formula; symmetry; case; functional; volume [Å³ per atom]; lab value
InAl5N6; Cm, monoclinic; -; CHGNet 0.3.0 (machine-learned potential); 11.5; -
Nb3MoCN3; Pmm2; -; DFT (r2SCAN); 10.8; -
osbornite (TiN); -; +1% uniaxial strain along [111]; GFN1-xTB (tight binding); 9.2; unstrained TiN (Fm-3m): volume 9.49 Å³/atom (diffraction)
PtReS4; P2/m, monoclinic; -; rev-vdW-DF2; 18.0; -
MgCdZn2S4; P3m1, trigonal; +1.5% uniaxial strain along [0001]; MACE-MPA-0 (machine-learned potential); 22.6; -
Cu2HgSiTe4; I-4, tetragonal; -; PET-MAD-S 1.6 (machine-learned potential); 28.2; -
MoSeS; P-3m1, trigonal; -1.5% uniaxial strain along [11-20]; PET-MAD-S 1.6+D3(BJ) (machine-learned potential); 18.9; -
RbAgAu6S4; Cm; +2% uniaxial strain along [010]; PET-OMat-S (machine-learned potential); 27.2; -